Simulation summary

formula & symmetry & case & method & result & experiment \\
\hline
As1 Cs3 Te4 & Pnma & temperature: 300 & r2SCAN+rVV10 & largest eigenvalue of κ_lat (r2SCAN, phonon BTE, T = 300 K) 0.36 W/mK; isotopically pure average lattice thermal conductivity at 300 K (r2SCAN, BTE) 0.28 W/mK; relative weight of four-phonon processes in the scattering of heat-conducting phonons at 300 K (r2SCAN Boltzmann transport) 16.7 %; Λ50 at 300 K (phonon BTE, r2SCAN) 6.3 nm; a-axis lattice thermal conductivity at 300 K (r2SCAN, phonon BTE) 0.25 W/mK; phonon thermal conductivity along b at 300 K from r²SCAN Boltzmann transport calculations 0.36 W/mK & - \\
Co2Mn10S7 & P-4m2 & - & r²SCAN & volume per atom 19 Å3/atom & - \\
CaWO4 & I41/a & - & HSE06 & calculated Eg (direct) 5.83 eV; volumetric mass density 6.05 g/cm³; decomposition energy ΔEd (compound minus competing phases) -115 meV atom⁻¹ & density = 6.062 g/cm³ (293 K) \\
N1 Re2 Tc2 & R3̄m & - & a learned potential, on a structure that the potential relaxed and DFT didn't & MLIP-relaxed volume (no DFT relaxation) 12.49 Å3/atom; MLIP formation energy (MLIP-relaxed structure, no DFT relaxation) -0.037 eV per atom; energy relative to competing phases from a machine-learning potential, on a geometry optimized with the potential but not with DFT 62 meV atom⁻¹ & - \\
Mg1 O9 Ti4 & P1̄ & - & HSE06 & ΔHf -3.1 eV per atom & - \\
MgPd3O6 & Cmmm & - & r2SCAN+rVV10 & volumetric mass density 6.72 g/cm³; decomposition energy ΔEd (compound minus competing phases) -46 meV atom⁻¹; E_coh 4.31 eV per atom & - \\
AuBS2 & I-42d & - & r²SCAN & volumetric mass density 7.05 g/cm³; decomposition energy ΔEd (compound minus competing phases) 225 meV atom⁻¹; E_coh 4.01 eV per atom & - \\
N2 Nb1 Sc1 & I4₁/amd & - & r²SCAN & shear modulus 174 GPa; Young's modulus (Y) 430 GPa & - \\
In1 Sb1 Ta6 & Pm3̄ & - & r²SCAN & volume per atom 18 Å3/atom & - \\
Be1 S2 Zn1 & Cm & (102̄) surface & r²SCAN & surface energy γ 0.6 J/m^2 & - \\
H2 Ti1 & R3̄m & - & vdW-DF3-opt2 & volume per atom 7 Å3/atom & H2 Ti1 (Fm-3m): volume = 7.25 Å³/atom (diffraction) \\
Nb3 O1 Sc1 & P4/mmm & - & PBEsol & shear modulus 55 GPa; Young's modulus (Y) 149 GPa & - \\
SbAsTe2S & R3m & - & HSE06 & calculated Eg (direct) 0.68 eV & - \\
B2 Mo1 O6 Sc1 & R3̄ & - & r²SCAN & bulk modulus B0 186 GPa & - \\
N2 Sn1 Zn1 & P4̄m2 & temperature: 300 & Boltzmann equation in the hybrid HSE06 & direction-averaged lattice thermal conductivity κ_lat at 300 K from the HSE06 phonon BTE 60.66 W/mK; LTC in the most thermally resistive direction at 300 K from the phonon Boltzmann equation at the HSE06 level 50.71 W/mK; κL anisotropy (max/min) at 300 K from the HSE06 phonon BTE 1.29; average fractional linewidth Γ/ω at T = 300 K from the HSE06 phonon BTE 0.38 %; κC/(κP + κC) at 300 K (phonon BTE, HSE06) 0.13 % & - \\
Al1 Ca1 Ga3 N6 Th1 & P1 & - & an optimally tuned hybrid (PBE-based) & tuned SR EXX fraction 22.2 %; Wannier spread Ω of the orbital used for tuning 1.65 Å² & - \\